Calculations on the (3 1 1) L12-ordered Au₃Cu surface (thickness t = 7.2 Å) with HSE06 hybrid DFT yield a calculated band gap E_g of 0.00 eV. In experiments on bulk Au3Cu (ordered L1_2, Pm-3m), the band gap is 0 eV (metallic, no gap).
Calculations on potassium scandium telluride (KScTe₄) in P4/nbm, #125 with r2SCAN meta-GGA yield a volume of 32.5 Å3/atom.
Calculations on a (0 1 0) slab of Sc-Ni-Zn compound Sc₂Ni₂Zn in Immm, #71 (thickness t = 10.2 Å) with DFT-LDA yield a calculated band gap E_g of 0.00 eV.
With r2SCAN meta-GGA, we obtain for a C atom occupying a Ge lattice site (site 3 of 5) in SnGe₅Si₈ in Imm2, #44 (site fraction 1/10) a lattice parameter a of 3.888 Å, a b-axis length of 3.906 Å, a c-axis length of 38.60 Å, a ⟨d⟩ from the doped site to its 4 NNs of 2.053 Å and a ΔV/V (per-atom volumes) of -4.452 %.
With r2SCAN+D3(BJ), we obtain for a free-standing 2D crystal of calcium cadmium iodide (CaCdI₄) in C2/m, #12 (number of layers: 2) a cleavage energy E_cl of 0.19 J/m².
With r2SCAN+D3(BJ), we obtain for an Ir atom occupying a Ru lattice site in strontium calcium ruthenium oxide (Sr₂CaRuO₆) in P2₁/c, #14 (site fraction 1/4) an electronic density of states near the Fermi level (within about 0.4 eV) of 0.298 states/eV per atom, a spin polarization around the Fermi energy of 97.32 %, a M_tot per cell of 9 μB and a highest spin moment of any atom of 1.279 μB.
With MACE-MPA-0 (machine-learned potential), we obtain for the Nb-Co compound Nb₃Co in Pm3̄n, #223 a compression modulus of 206 GPa.
Calculations on FeOs3In12 in Amm2 with rSCAN yield an effective mass of electrons of 0.85 m0.
Calculations on the (1 1 0) Cu₂SiS₃ surface in Cmc2₁, #36 (thickness t = 16.3 Å) with HSE06 hybrid DFT yield a calculated minimum direct band gap of 2.856 eV. In the lab, bulk Cu2SiS3 (Cc) shows a band gap of 2.56 eV (powder).
With MACE-MPA-0 (machine-learned potential), we obtain for the Ti-Ag-Au-Ga compound Ti₈AgAuGa₆ in I4/mmm, #139 a VRH shear modulus G of 62.83 GPa, an isotropic Young's modulus in the Voigt–Reuss–Hill (VRH) scheme of 162.1 GPa, a maximum phonon frequency at Γ (simulation cell) of 267.2 cm^-1, an enthalpy of mixing ΔH_mix from the P4/mmm end members Ti₄AuGa₃ and Ti₄AgGa₃ of -4.365 meV/atom, a VRH Poisson's ratio of 0.289 and a longitudinal sound velocity v_l (polycrystalline) of 5.450 km/s.
Calculations on a Cd atom occupying a Pd lattice site (site 3 of 3) in PtPd₅GeSi₂ in Amm2, #38 (site fraction 1/20) with r2SCAN+SOC yield an electronic density of states near the Fermi level (within about 0.4 eV) of 0.192 states/eV per atom.
With DFT (PBEsol), we obtain for TaNb2VN4 in P-6m2 a formation energy from the elements of -1.30 eV atom⁻¹.